Calculated properties

1. Pb2GeSi in C2/m: r2SCAN meta-GGA calculated VBM–CBM gap 0.00 eV
2. β-GaSe, at 1 GPa: PET-OMAD-S+D3(BJ) (machine-learned potential) lowest Γ-point phonon frequency excluding acoustic modes (imaginary reported as negative) 26.40 cm-1
3. hexagonal GaN in No. 194: DFT-LDA cell volume per atom 14.7 Å³ per atom [expt.: GaN (P63mc): volume = 11.52 Å³/atom (diffraction)]
4. cubic ordered Si0.5Sn0.5 in No. 225: DFT (PBE) a-axis length 5.653 Å, ρ_calc 5.397 g/cm^3, average nearest-neighbor distance 2.827 Å, d_min(Si–first shell) 2.827 Å, distance from silicon to the furthest atom in its first coordination sphere 2.827 Å
5. Sc2S2Se in P-3m1: PBE+D3(BJ) C33 39.88 GPa, C44 0.65 GPa, Poisson's ratio from the Hill-averaged bulk and shear moduli 0.417
6. rhombohedral CsBrF6 in No. 148: PET-OMat-S (machine-learned potential) cell volume per atom 19.6 Å³ per atom [expt.: volume = 17.48 Å³/atom (diffraction)]
7. orthorhombic ordered Ga0.5Al0.5Sb in No. 46: DFT (PBE) formation energy from the elements -0.16 eV per atom
8. trigonal ZrTi2W3N6 in No. 156: PET-OMAD-S (machine-learned potential) cell volume per atom 10.1 Å³ per atom
9. tetragonal Cs2HgGeBr6 in No. 123, biaxially strained by -1% in the (001) plane: SevenNet-l3i5 (machine-learned potential) E_strained − E_unstrained 1.054 meV/atom, half-trace of the in-plane stress tensor (compression negative) -0.474 GPa
10. monoclinic ZrTi2N3 in No. 12: DFT-LDA calculated VBM–CBM gap 0.00 eV
11. CdSnO2 in P4mm: HSE06@PBE calculated VBM–CBM gap 0.99 eV
12. TaWC2 in Pmm2: WC D(E) averaged from about 0.2 eV below to about 0.2 eV above EF 0.627 states/eV per atom, ⟨vF⟩ 3.642 10⁵ m/s